Formula & Space group & System & Functional & Remark & Calculated minimum vertical band gap [eV] & observed \\
\hline
rhombohedral Ag₂Cl₆Zr(101̄1) surface & R3̄, #148 & d_slab = 10.9 Å & mBEEF & - & 2.850 & - \\
CaLa2ZrO6 & R-3 & (10-10) surface, 5.2 Å film & HSE06 & - & 4.058 & - \\
BaPbHgO2Br2 & Cm & - & HSE06 & - & 3.904 & - \\
tetragonal F₃InTl & I4/mmm, #139 & - & HSE06 & - & 4.324 & - \\
orthorhombic Cl₃LiZn & Cmc2₁, #36 & two-dimensional structure, layer number N = 1 & HSE03 & - & 6.029 & - \\
monoclinic ordered PtSe₁.₈Te₀.₂ & Cm, #8 & two-dimensional structure, N = 2 layers & HSE06+D3(BJ) & - & 0.897 & - \\
SrSn2Se3 & P-3m1 & - & HSEsol & - & 0.690 & - \\
KTaO3 & R-3 & (11-20) surface, 8.1 Å film & TM & - & 4.237 & bulk KTaO3 (Pm-3m): smallest direct gap 4.15 eV (295 K, spectroscopic ellipsometry) \\
monoclinic Hf₂S₄Te₂Zr & C2/m, #12 & two-dimensional structure, layer number N = 1 & rVV10 & doubtful: the gap is so narrow that the bands may be crossed or inverted & 0.150 & - \\
tetragonal ZnGeN₂ (zinc germanium dinitride) & I4̄2d, #122 & (110) facet, d_slab = 6.4 Å & WC & - & 1.663 & bulk ZnGeN2 (Pna21): band gap 3.2 eV \\
trigonal CaSn₂Te₃(112̄0) surface & P3̄m1, #164 & d_slab = 6.7 Å & HISS & - & 0.716 & - \\
orthorhombic Ca₂S₄Sn(100) surface & Pbam, #55 & d_slab = 10.6 Å & HSE06 & - & 1.821 & - \\
monoclinic AsITe & P2₁/m, #11 & - & HISS+SOC & - & 1.354 & - \\
MgCuP & P63mc & (10-10) surface, 6.8 Å film & PBEsol & doubtful: the gap is so narrow that the bands may be crossed or inverted & 0.346 & - \\
hexagonal AlSe (aluminium monoselenide) & P6₃mc, #186 & - & HSE06@PBE & - & 2.894 & - \\
tetragonal AsBaFMg(100) surface & P4/nmm, #129 & d_slab = 10.9 Å & N12-SX & - & 2.001 & - \\
monoclinic AgGaTe₃Zn & Cm, #8 & - & AM05 & doubtful: the gap is so narrow that the bands may be crossed or inverted & 0.100 & - \\
monoclinic B₂Ba₂MgS₆(100) surface & C2/m, #12 & d_slab = 9.9 Å & HISS+SOC & - & 3.220 & - \\
rhombohedral Na₂ZrCl₆ (sodium hexachlorozirconate(IV)) & R3̄, #148 & two-dimensional structure, layer number N = 1 & LDA & - & 3.725 & - \\
monoclinic IrP₂ (iridium diphosphide) & P2₁/c, #14 & (010) facet, d_slab = 11.6 Å & rev-vdW-DF2 & doubtful: the gap is so narrow that the bands may be crossed or inverted & 0.297 & - \\
Pb2SeTe & Pmn21 & (100) surface, 6.8 Å film & HISS & - & 1.482 & bulk PbSe0.5Te0.5 (alloy, Fm-3m): band gap 0.3 eV (300 K, optical gap) \\
tetragonal CaCs₂F₄(001) surface & I4/mmm, #139 & d_slab = 7.4 Å & r2SCAN+SOC & doubtful & 6.094 & - \\
tetragonal CdSe₅Sn₄ & I4/m, #87 & - & HSE06 & - & 0.528 & - \\
tetragonal Rb₂PdI₆ (rubidium hexaiodopalladate(IV)) & I4/m, #87 & (101) facet, d_slab = 6.3 Å & HSE06 & - & 1.328 & - \\